Formula, Symmetry, System, Functional, Remark, Result, expt.
trigonal C1 Nb1 W1, P3m1, -, PET-OMat-S (machine-learned potential), -, E_form -0.30 eV per atom, -
orthorhombic O8 Si3 Sn1, Immm, -, GGA-PBE, -, E_form -2.22 eV per atom, -
trigonal Ni5 Te8, P-3m1, +0.8% (11-20) biaxial strain, PET-OMat-S (machine-learned potential), -, E(ε) − E(0) 0.853 meV per atom; mean in-plane stress (negative in compression) 0.782 GPa, -
TiSn2Se6, -, "sheet, -3% uniaxial strain along a shortest lattice vector", GGA-PBE, -, lattice parameter a 3.603 Å; b-axis length 20.16 Å; average nearest-neighbor distance ⟨dNN⟩ 2.633 Å; z_max − z_min of the atomic positions 3.278 Å; shortest Sn nearest-neighbour distance 2.684 Å; longest center-to-vertex distance in the Sn coordination polyhedron 2.782 Å, -
rhombohedral Bi1 Li2 Nb1 O6, R-3, -, HSE06@PBE, -, calculated lowest direct bandgap 3.278 eV, -
tetragonal O4 Si1 Zr1, P-4m2, at 3 GPa, PBE0@PBE, -, calculated lowest direct bandgap 4.754 eV, -
cubic palladium antimonide, F-43m, -, MACE-MPA-0 (machine-learned potential), -, E_form -0.07 eV per atom, -
rhombohedral Al1 Ga3 In1 P5, R3m, +0.75% (0001) biaxial strain, GGA-PBEsol, -, hole effective mass mh* harmonically averaged over directions 0.261 m0; E(ε) − E(0) 1.292 meV per atom; mean in-plane stress (negative in compression) 1.286 GPa, -
monoclinic Pt1 S2 Te2 W1, Cm, -, GGA-PBE, doubtful: it includes the strain energy of another functional's geometry, E_form -0.26 eV per atom, -
Ba2LaAg5Se6, C2/m, -, GGA-PBEsol, -, average electron effective mass 0.54 m0, -
G-phase Zr6Co7Al16, -, -, GGA-PBE, -, lattice parameter a 12.04 Å, -
orthorhombic Ga3 P1 Sb2, Imm2, -, LDA, without LO-TO splitting, top zone-centre optical mode 357 1/cm, -
tetragonal Cd1 Cs2 I6 Sn1, P4/m, using the Cs2SnGeI6 cell parameters, GGA-PBE, -, calculated lowest direct bandgap 1.484 eV, -
LuScTaNbO8, P2, +1.5% biaxial strain in the (010) plane, GGA-PBEsol, -, calculated E_gap 3.59 eV, -
ferruccite (sodium tetrafluoroborate), Cmcm, -1% (001) biaxial strain, GGA-PBE, -, lattice parameter a 6.865 Å; b-axis length 6.251 Å; lattice constant c 6.944 Å; calculated density 2.447 g/cc; average nearest-neighbor distance ⟨dNN⟩ 1.572 Å; shortest B nearest-neighbour distance 1.416 Å, "NaBF4 (Cmcm): a = 6.842, b = 6.272, c = 6.795 Å (293 K, synchrotron powder XRD, on the paper's own axes); unstrained NaBF4 (orthorhombic, Cmcm): density = 2.47 g/cm³ (293 K)"
InGaTe2, I222, "+2% biaxial strain in the (010) plane, other dimensions held", r²SCAN+SOC, -, E(ε) − E(0) 4.473 meV per atom; mean in-plane stress (negative in compression) 1.092 GPa, -